According to GGA-PBEsol, rock-salt ZrN (space group Fm-3m, No. 225) (under 5 GPa) (remark: without LO-TO splitting) has a maximum zone-center phonon frequency (no LO-TO splitting) of 518 1/cm.
According to vdW-DF2, hexagonal NbSeTe (space group P-6m2, No. 187) (remark: without LO-TO splitting) has a maximum zone-center phonon frequency (no LO-TO splitting) of 234 1/cm.
At the EAM (force field) level, trigonal Cu2Al3 (space group P-3m1, No. 164) (+1.6% biaxial strain in (0001), no Poisson relaxation) (remark: without LO-TO splitting) shows a maximum zone-center phonon frequency (no LO-TO splitting) of 282 1/cm.
At the PBE+D3(BJ) level, cubic RbO4Cl (space group F-43m, No. 216) (remark: without LO-TO splitting) shows a maximum zone-center phonon frequency (no LO-TO splitting) of 1051 1/cm.
According to WC, cubic Cs2LiSbI6 (space group Fm-3m, No. 225) (under 3 GPa) (remark: without LO-TO splitting) has a maximum zone-center phonon frequency (no LO-TO splitting) of 313 1/cm.
According to PET-MAD-S 1.6+D3(BJ) (machine-learned potential), gamma-InSe (space group R3m, No. 160) (+1% biaxial strain in (0001), no Poisson relaxation) (remark: without LO-TO splitting) has a maximum zone-center phonon frequency (no LO-TO splitting) of 229 1/cm. As measured, unstrained InSe (gamma (layered), R3m) has a highest zone-centre phonon of 227 cm⁻¹ (Raman).
According to Stillinger-Weber (force field), Hg2SSe (space group P3m1) (-2% biaxial strain in the (0001) plane) (remark: without LO-TO splitting) has a maximum zone-center phonon frequency (no LO-TO splitting) of 344 1/cm.
At the PBE+D3(BJ) level, tetragonal Cs2ClBr (space group P4/mmm, No. 123) (remark: without LO-TO splitting) shows a maximum zone-center phonon frequency (no LO-TO splitting) of 121 1/cm.
According to PET-OMat-S (machine-learned potential), hexagonal Cs2YAsSe (space group P-6m2, No. 187) (uniaxial strain ∥ [11-20]: +0.8%) (remark: doubtful: it relaxed to a cell whose proportions differ from the given one's by over 8%; without LO-TO splitting) has a maximum zone-center phonon frequency (no LO-TO splitting) of 222 1/cm.
According to SevenNet-0 (machine-learned potential), tetragonal RuFe2Ni (space group P4/mmm, No. 123) (remark: without LO-TO splitting) has a maximum zone-center phonon frequency (no LO-TO splitting) of 243 1/cm.
At the SevenNet-l3i5+D3(BJ) (machine-learned potential) level, tetragonal HfZr3O8 (space group I-42m, No. 121) (under 6 GPa) (remark: without LO-TO splitting) shows a maximum zone-center phonon frequency (no LO-TO splitting) of 693 1/cm.
At the PET-OMat-S (machine-learned potential) level, CrRu3Si4 (space group R3) (remark: without LO-TO splitting) shows a maximum zone-center phonon frequency (no LO-TO splitting) of 434 1/cm.